The (010) surface of C54 TiSi2 in Fddd (8.3 Å film) was studied in GGA-PBE, where its surface energy per unit area equals 1.9 J/m².
Within GGA-PBE, the point defect Mo_W[0] (next to 10 Si) in orthorhombic W3MoGeSi7 in Amm2, No. 38 (periodic cell with 24 atoms) is found to have a density of states N(E) averaged over approximately EF ± 0.4 eV of 0.153 states/eV per atom.
A (11-20) slab of hexagonal HfZr in P-6m2, No. 187 (slab thickness = 4.8 Å) was studied in PET-OMat-S (machine-learned potential), where its surface energy per unit area equals 1.6 J/m².
A (100) slab of tetragonal InAl2PAs2 in I-4m2, No. 119 (slab thickness = 6.1 Å) was studied in GGA-PBEsol, where its electron affinity (EA) equals 5.0 eV.
A two-dimensional (2D) nanosheet of rhombohedral GST-124 (GeSb2Te4) in R3m, No. 160 (layer number N = 1) was studied in HSE06, where its computed VBM–CBM gap equals 0.7 eV.
A (110) slab of tetragonal Ru2GaAl in P4/mmm, No. 123 (slab thickness = 8.4 Å) was studied in PET-OMAD-S (machine-learned potential), where its surface energy per unit area equals 2.0 J/m².
Within GGA-PBE, a (11-20) slab of hexagonal TaSiC2 in P63mc, No. 186 (slab thickness = 8.0 Å) is found to have a surface energy per unit area of 1.8 J/m².
Within HSE06@PBE, a (0001) slab of beta-trigermanium tetranitride in P63/m, No. 176 (slab thickness = 4.6 Å) is found to have an electron affinity (EA) of 5.5 eV.
NaAlGe in P4/nmm was studied in GGA-PBE, where its a equals 4.192 Å, its lattice constant c equals 7.444 Å, its density equals 3.112 g/cc, its average nearest-neighbor distance equals 2.812 Å and its minimum nearest-neighbour distance equals 2.640 Å. Measurements on NaAlGe (P4/nmm) find a = 4.164, c = 7.427 Å (diffraction).
tetragonal Th2AsP in P4/mmm, No. 123 was studied in PET-MAD-S 1.6 (machine-learned potential), where its average volume per atom equals 23 Å3/atom.
Within r²SCAN, the point defect Ag_Pt in platinum (Pt) (sublattice concentration 1/27) is found to have a density of states N(E) averaged over approximately EF ± 0.4 eV of 1.404 states/eV per atom.
Within WC, the point defect Vac_Si[0] (next to 6 Hf and 2 Si) in ZrSi2-type hafnium disilicide (periodic cell with 30 atoms) is found to have a density of states N(E) averaged over approximately EF ± 0.4 eV of 0.239 states/eV per atom.
Within HSE06, a (111) slab of cubic disilver oxide in Pn-3m, No. 224 (slab thickness = 11.1 Å) is found to have an electron affinity (EA) of 4.4 eV.
Within GGA-PBEsol, the (001) surface of MgCuAl2 in Cmcm (10.6 Å film) is found to have a density of states N(E) averaged over approximately EF ± 0.2 eV of 0.460 states/eV per atom.
Within LDA, a (110) slab of gold (Au) (slab thickness = 22.9 Å) is found to have a work function Φ of 5.4 eV. Experimentally, it has a work function of 5.37 eV (fcc, (110) face).
The point defect N_i[0] in marcasite-type ruthenium diarsenide in Pnnm, No. 58 (24-atom supercell, Ru-rich conditions) was studied in GGA-PBE, where its defect formation enthalpy ΔHf equals 3.1 eV.